DFT (PBEsol) run on tetragonal Cu1 Fe1 Li2 O4 (space group No. 119), ε = -1.5% along [001], all other strain components zero finished: density of states within about 0.2 eV of the Fermi level = 0.579 states/eV per atom, spin polarisation near the Fermi level = -27.66 %, largest spin moment on one atom = 2.783 μB, energy relative to the unstrained cell = 1.295 meV/atom, uniaxial stress, positive in tension = -2.278 GPa
DFT (PBEsol) run on CrMn2Te3 (space group C2/m) finished: lattice constant a = 20.67 Å, lattice constant b = 3.981 Å, lattice constant c = 6.120 Å, density = 7.182 g/cm³, mean distance to the nearest neighbour = 2.749 Å, β of the conventional cell = 90.02 °
DFT (PBEsol) run on ZrWC2 (space group P-6m2), +2% biaxial strain in the (0001) plane finished: density of states within about 0.2 eV of the Fermi level = 0.640 states/eV per atom, mean Fermi velocity = 2.963 10⁵ m/s, energy relative to the unstrained cell = 16.64 meV/atom, mean in-plane stress, positive in tension = 11.18 GPa
r2SCAN meta-GGA run on rhombohedral Ca3 Mn1 Ni1 O6 (space group No. 167) finished: magnetic moment = 0.1 μB per atom
r2SCAN meta-GGA run on orthorhombic Al1 Ta1 (space group No. 65) finished: density = 10.43 g/cm³, mean distance to the nearest neighbour = 2.818 Å, lattice constant c = 4.187 Å, mean distance from the Ta site to its 14 nearest neighbours = 3.000 Å
PET-OMAD-S (machine-learned potential) run on B2 MgAg (space group Pm-3m), +1.5% biaxial strain in the (001) plane finished: lowest optical phonon at the zone centre (negative if imaginary) = 203.8 cm⁻¹
r2SCAN meta-GGA run on hexagonal Ag1 Ge1 La3 S7 (space group No. 173), (0001) biaxial strain, ε = +2% finished: lattice constant a = 10.70 Å, lattice constant c = 5.782 Å, density = 4.761 g/cm³, mean distance to the nearest neighbour = 2.482 Å, shortest distance from Ag to its first shell of neighbours = 2.465 Å, longest distance from Ag to its first shell of neighbours = 2.465 Å; vs lab value: unstrained Ag1 Ge1 La3 S7 (hexagonal, P63): a = 10.423 Å, density 4.966 g/cm³ (X-ray density)
rev-vdW-DF2 run on trigonal Bi3 Ge1 Sb1 Se7 (space group No. 156) finished: volume = 28 Å³ per atom
GLLB-SC run on tetragonal Hf1 O6 Zr2 (space group No. 139), at 4.5 gigapascals finished: computed band gap = 6.4 eV
HSE06@PBE run on tetragonal ordered Zr0.75Hf0.25O2 (space group No. 115), +2% (001) biaxial strain, out-of-plane dimension fixed finished: computed band gap = 5.8 eV
DFT (PBEsol) run on tetragonal Ag2 Si2 Sr1 (space group No. 139), (001) biaxial strain, ε = +1% finished: volume = 20 Å³ per atom; vs lab value: unstrained Ag2 Si2 Sr1 (I4/mmm): volume 20.11 Å³/atom (diffraction)
DFT-LDA run on trigonal N4 Nb1 Ti1 V2 (space group No. 156), (0001) biaxial strain, ε = -4.5% finished: volume = 10 Å³ per atom
rVV10 run on orthorhombic ordered Ge0.5Sn0.5O (space group No. 36) finished: volume = 17 Å³ per atom
vdW-DF2 run on monoclinic O6 Pb2 Ti1 Zr1 (space group No. 8) (remark: doubtful) finished: hole mass (harmonic mean over directions) = 1.843 m_e
PET-MAD-S 1.6 (machine-learned potential) run on monoclinic Ag5 F13 Ti2 (space group No. 12), +1.5% (001) biaxial strain, out-of-plane dimension fixed finished: energy relative to the unstrained cell = 2.674 meV/atom, mean in-plane stress, positive in tension = 2.030 GPa
PBE+U run on tetragonal Cr1 Cs4 Cu1 F8 (space group No. 140) finished: volume = 21 Å³ per atom